compound	symmetry	system	method	remark	result	experiment
orthorhombic PtSi	Pnma	Sb substituting for Si, 12.5% Sb	DFT-LDA	-	near-Fermi-level density of states (DOS, window half-width ≈ 0.4 eV) 0.287 states/eV per atom	-
ordered Ge₀.₅Sn₀.₅C	R3m	-	DFT (PBE)	-	average volume per atom 15 Å3/atom	-
magnesium metasilicate	C2/m	-	MACE-MPA-0 (machine-learned potential)	-	average volume per atom 10 Å3/atom	MgSiO3 (Pbca): volume = 10.42 Å³/atom (diffraction)
ordered In₀.₅Al₀.₅Sb	P3m1	Al_Sb[0] defect (next to 1 Al and 3 In), 36-site supercell	DFT (r2SCAN)	doubtful	total magnetization of the cell 0.248 μ_B; maximum site-projected spin moment 0.016 μ_B	-
zinc thioindate	-	v_Zn[0] defect in a sheet, supercell size: 28 atoms, reference: pure elements	PET-OMat-S (machine-learned potential)	-	defect formation enthalpy ΔH_f 3.9 eV	-
nickel monoboride	Cmcm	(100) face, 8.7 Å thick film	BLYP	-	electron work function 4.5 eV	-
copper hafnium phosphide Cu₂HfP₂	P3̄m1	-	PET-OMAD-S (machine-learned potential)	-	average volume per atom 15 Å3/atom	-
ordered AlP₀.₅As₀.₅	P3m1	(112̄0) face, 9.8 Å thick film	PET-MAD-S 1.6 (machine-learned potential)	-	E_surf 0.8 J m⁻²	-
M'-type yttrium orthotantalate	-	Taᵢ[0] defect, supercell size: 24 atoms, reference: pure elements	DFT (r2SCAN)	doubtful: it includes the strain energy of another functional's geometry	defect formation enthalpy ΔH_f 5.3 eV	-
Sn2S3Se	Cm	-	r2SCAN+D3(BJ)	-	average volume per atom 24 Å3/atom	-
ordered Sn₀.₅Si₀.₅O₂	C2	-	rSCAN	-	enthalpy of formation -2.3 eV/atom	-
aluminum orthoniobate	Pnc2	(010) face, 11.5 Å thick film	DFT (PBEsol)	-	ionization potential 7.3 eV	-
tin(II) oxide	-	v_O[0] defect in a sheet, 36-site supercell	DFT-LDA	-	calculated largest eigenvalue gap in the neighborhood of the Fermi level 1.327 eV; calculated energy of the lowest unoccupied state relative to the highest occupied state 1.327 eV	-
ZrMoS3Te	P3m1	neutral Mo-on-Zr antisite (site 2 of 2), 36-atom cell, from the pure elements	MACE-MPA-0 (machine-learned potential)	doubtful: it includes the strain energy of another functional's geometry	defect formation enthalpy ΔH_f 1.6 eV	-
Hg2SSe	P63mc	-	PET-MAD-S 1.6 (machine-learned potential)	-	Hill-averaged shear modulus G_H 13.45 GPa; modulus of elasticity (Hill average) 37.02 GPa; elastic modulus C11 67.71 GPa; elastic modulus C12 43.26 GPa; elastic modulus C13 36.22 GPa; elastic modulus C33 80.96 GPa	-
manganese monoselenide	R3̄m	Mn_Se[0] defect, 28-site supercell	DFT-LDA	-	calculated energy of the lowest unoccupied state relative to the highest occupied state 0.063 eV	-
beta-Si3N4	P63/m	neutral N vacancy (site 1 of 2), 28-atom cell, N-rich	PET-OMat-S (machine-learned potential)	-	defect formation enthalpy ΔH_f 4.9 eV	-
RuFe2	Fmmm	(001) surface, 18.7 Å film	DFT (PBE)	-	E_surf 2.5 J m⁻²	-
zirconium cobalt phosphide Zr₂CoP	P2₁/m	(010) face, 3.6 Å thick film	DFT (PBE)	-	average distance from each atom to its closest neighbor 2.372 angstrom; separation of the film's two opposite outermost atomic planes 1.893 angstrom; shortest nearest-neighbor distance 2.326 angstrom	-
indium gallium aluminum arsenide InGaAlAs₃	P3m1	B_Al defect, 1 in every 4 substituted	DFT (PBE)	-	a-axis lattice constant 4.115 angstrom; c 10.10 angstrom; mean dopant-site bond length (CN = 4) 2.221 angstrom; volume change per atom -3.614 %	-
titanium tungsten tantalum carbide TiWTaC₃	Pm	-	DFT (PBE)	-	near-Fermi-level density of states (DOS, window half-width ≈ 0.4 eV) 0.369 states/eV per atom	-
CaF2-type platinum dialuminide	-	-	MS2	doubtful: it includes the strain energy of another functional's geometry	enthalpy of formation -0.8 eV/atom	formation enthalpy = -252 kJ/mol (quoted from the de Boer and Pretorius compilations)
marcasite-type nickel diarsenide	-	(100) face, 7.0 Å thick film	DFT (PBEsol)	doubtful: it includes the strain energy of another functional's geometry	E_surf 1.5 J m⁻²	-
TiSiC2	P3m1	neutral C-on-Si antisite (site 1 of 2), 32-atom cell, from the pure elements	DFT (PBE)	-	defect formation enthalpy ΔH_f 4.6 eV	-
TiSiN₂O	Cc	-	DFT (PBEsol)	-	average volume per atom 14 Å3/atom	-
Cu3Au-type Ag₃Au	-	-	WC	-	average volume per atom 17 Å3/atom	-
MgSnIBr₅	-	two-dimensional (2D) nanosheet	PBE+D3	doubtful	electron affinity (EA) 5.2 eV	-
NiZnAl₄ intermetallic	I422	-	PET-OMat-S (machine-learned potential)	-	average volume per atom 15 Å3/atom	-
ordered In₀.₅Ga₀.₅S₀.₅Se₀.₅	P6₃mc	two-dimensional (2D) nanosheet, 2 layers thick	rev-vdW-DF2	-	calculated min. direct gap 1.163 eV	-
tungsten hemiboride	I4/mcm	Hᵢ[0] defect, 24-site supercell	DFT (PBE)	-	near-Fermi-level density of states (DOS, window half-width ≈ 0.4 eV) 0.519 states/eV per atom	-
SnGeBi₂Te₅	P1	-	DFT (PBEsol)	doubtful: the gap is so narrow that the bands may be crossed or inverted	calculated bandgap energy 0.1 eV	-
Hf₄CN₃	R3̄m	(112̄0) face, 4.8 Å thick film	DFT (PBEsol)	-	near-Fermi-level density of states (DOS, window half-width ≈ 0.2 eV) 0.529 states/eV per atom	-